Calculated properties

compound & symmetry & functional & result & measured \\
\hline
Sc$_{4}$SeS$_{4}$ & C2/m, No. 12 & r2SCAN & net spin moment 0.00 Bohr magnetons per atom & - \\
Ti$_{2}$Cu & I4/mmm, No. 139 & r2SCAN & E$_{form}$ -0.12 eV per atom & formation enthalpy = -24.6 kJ/mol (calorimetry) \\
chalcopyrite copper aluminum selenide & I$\bar{4}$2d, No. 122 & HSE06 & aa component of the lattice thermal conductivity tensor at room temperature (phonon Boltzmann equation, DFT-HSE06) 5.18 W m-1 K-1; κ$_{lat}$ along the b axis at room temperature from the phonon Boltzmann equation in HSE06 5.18 W m-1 K-1; c-axis lattice thermal conductivity at room temperature from the Boltzmann transport equation with HSE06 5.82 W m-1 K-1; cutoff MFP giving half of the total lattice thermal conductivity at room temperature by the BTE with the HSE06 hybrid functional 146.2 nm; HSE06-BTE average κ$_{lat}$ at room temperature with no isotope scattering 5.43 W m-1 K-1; relative weight of the four-phonon channel in the scattering of phonons that carry heat, from HSE06-based Boltzmann transport at room temperature 15.1 % & - \\
Na$_{2}$Ca$_{2}$TeO$_{6}$ & C2/m, No. 12 & r2SCAN & volume per atom 14.5 Å3/atom & - \\
Nb2Ni5 & Ibam & linear response in LDA & Stoner factor (maximum value) 0.56 & - \\
Zr$_{2}$CuGe$_{4}$ & Cmcm, No. 63 & r2SCAN, with independent particles & extinction coefficient k of the film at 365 nm 2.99; film n at 365 nm 2.94 & - \\
In$_{3}$AlSb$_{4}$ & P$\bar{4}$3m, No. 215 & G₀W₀@r2SCAN, with spin-orbit coupling where it matters, averaged at 300 K, over all directions & direction-averaged hole mass from G0W0 0.362 m₀ & - \\
Sc$_{2}$Ti$_{2}$N$_{3}$ & C2/m, No. 12 & r2SCAN & mass density 4.50 g/cc; energy above the convex hull of competing phases 41 meV atom⁻¹; cohesive energy 6.37 eV per atom; D(E$_{F}$) 0.38 per eV per atom & - \\